strontium stannate (SrSnO3) (R-3, #148)
functional: DD-RSH-CAM
calculated band gap: 5.89 eV
expt.: SrSnO3 (Pnma): band gap = 3.93 eV

intermetallic VMoPt8 (P4/m, #83)
functional: GGA-PBEsol
lowest zone-centre optic mode frequency (negative when imaginary): 83.34 cm-1

cadmium manganese selenide CdMnSe2 (Cm, #8)
functional: DFT-LDA
CBM effective mass: 0.13 m_e

BaBe2ZnB2O6F2 (P-3)
functional: HSE
length of lattice vector a: 4.597 Å
length of lattice vector c: 7.786 Å
ρ_calc: 4.386 g/cm³
mean NN distance: 1.595 Å
expt.: a = 4.6, c = 7.704 Å (293 K, X-ray diffraction)

nickel bismuth fluoride NiBiF5 (C2/c, #15), ↑↑↓↓ spin order
functional: r²SCAN
magnetic moment per atom: 0.00 Bohr magnetons per atom

iron titanium silicide FeTi2Si2 (C2/m, #12)
functional: mBEEF
volume: 13.7 Å3/atom

intermetallic Zr2NiRu (Pmc21, #26)
functional: optB88-vdW
remark: doubtful: it includes the strain energy of another functional's geometry
ΔHf: -0.52 eV atom⁻¹

Al5PAs3Sb (Imm2, #44)
functional: GFN1-xTB (tight binding)
remark: without LO-TO splitting
top zone-centre optical mode: 415 cm-1

Hf2Nb2WC5 (R3m), R3m order with 10% unlike pairs
functional: OFR2
remark: doubtful: it includes the strain energy of another functional's geometry
ΔHf: -0.71 eV atom⁻¹

SnZnSSe (P3m1, #156)
functional: TASK
CBM effective mass: 0.62 m_e

Au2Co2TeO6 (C2/m, #12), (010) in-plane biaxial strain of +1.5%
functional: r²SCAN
length of lattice vector a: 5.429 Å
cell parameter along the b axis: 9.177 Å
length of lattice vector c: 6.431 Å
ρ_calc: 7.852 g/cm³
mean NN distance: 1.993 Å
shortest Te–neighbor distance in the first coordination shell: 1.915 Å

CrNi2Al (P42/mmc)
functional: PBEsol+DMFT
maximum long-time d-shell magnetic moment in the paramagnetic phase: 3.764 μ_B
largest unscreened (instantaneous) d-shell local moment: 3.954 μ_B